DFT results

With PBEsol+DMFT, we obtain for trivanadium silicide (V$_3$Si) (space group P4/mmm) a largest paramagnetic-state d-shell local moment at long times of 0.238 Bohr magnetons, a largest instantaneous d-shell moment m$_{inst}$ of 1.884 Bohr magnetons and a quasiparticle mass renormalisation of 1.282.
With SevenNet-l3i5 (machine-learned potential), we obtain for the Ti-Zn-Al compound TiZnAl (space group P$\bar{6}$m2) (remark: without LO-TO splitting) a highest Γ-point phonon frequency of 345 cm⁻¹.
Calculations on copper gallium aluminum oxide (Cu$_2$GaAlO$_4$) (space group P$\bar{3}$m1) with PET-OMAD-S (machine-learned potential) yield a compression modulus of 171 GPa.
With r2SCAN+D3(BJ)+SOC, we obtain for the Ta-Ru compound Ta$_5$Ru (space group C2/m) (under uniaxial strain of +3% in the [010] direction) a near-Fermi-level density of states (DOS, window half-width ≈ 0.2 eV) of 0.651 states/eV per atom, an E(ε) − E(0) of 10.09 meV atom⁻¹ and an applied uniaxial stress (σ > 0 for tension) of 6.487 GPa.
With hybrid DFT (HSE06), we obtain for Cd4SnSSe4 (space group R3m) (on the lattice of Pb4SnSSe4) a computed lowest direct band-gap energy E$_{dir}$ of 1.102 eV.
Calculations on Sc$_2$ZrAuCu$_2$Al$_3$ (space group Amm2) with DFT (PBEsol) yield a heat of formation of -0.54 eV/atom.
With DFT (PBEsol), we obtain for cesium rubidium technetium oxide (CsRb$_2$TcO$_4$) (space group I$\bar{4}$) (remark: doubtful: two programs disagree under PBEsol) a heat of formation of -1.56 eV/atom.
With DFT (r2SCAN), we obtain for BaAlGaPo4 (space group I222) an electron effective mass m* of 0.25 m₀.
With DFT-LDA, we obtain for the Ca-Mg-Cu compound Ca$_3$MgCu$_2$ (space group P4/mmm) (under biaxial strain of -1% in the (100) plane) an average volume per atom of 22.7 A^3/atom.
Calculations on strontium calcium phosphide (SrCa$_2$P$_2$) (space group P$\bar{3}$m1) with DFT (PBEsol) yield an average volume per atom of 27.7 A^3/atom.
Calculations on wurtzite silicon carbide with DFT (PBEsol) yield a lowest zone-center optical phonon frequency (negative if imaginary) of 253.4 cm⁻¹, an ε$_∞$ (isotropic average) of 7.128, a long-wavelength index of refraction (isotropic average) of 2.670 and a n$_e$ − n$_o$ of 0.070. Measurements on it find an electronic permittivity of 6.84 (2H, along c) and a refractive index of 2.6686 (2H, at 500 nm). Measurements on SiC (6-layer polytype, P63mc) find a size of the birefringence of 0.043 (at 589 nm, Thibault's sodium-light value).
Calculations on Sr$_2$BaBN$_3$ (space group P4/mmm) with DFT (r2SCAN) yield a computed energy gap of 0.34 eV.
With DFT (r2SCAN), we obtain for Y2PtZn (space group P4/mmm) a near-Fermi-level density of states (DOS, window half-width ≈ 0.2 eV) of 0.503 states/eV per atom and an avg. Fermi velocity v$_F$ of 5.705 10⁵ m/s.
Calculations on the Sc-Ru-Ir compound Sc$_4$RuIr$_3$ (space group Im$\bar{3}$m) with LDA (VWN) yield a near-Fermi-level density of states (DOS, window half-width ≈ 0.4 eV) of 0.328 states/eV per atom.
With DFT (r2SCAN), we obtain for Ti4Bi2Sb5As (space group Amm2) (+2.4% biaxial strain in the (010) plane) an average volume per atom of 22.5 A^3/atom.
With rVV10, we obtain for the Ba-Au-Zn compound Ba$_4$AuZn (space group P4/mmm) a near-Fermi-level density of states (DOS, window half-width ≈ 0.2 eV) of 1.147 states/eV per atom.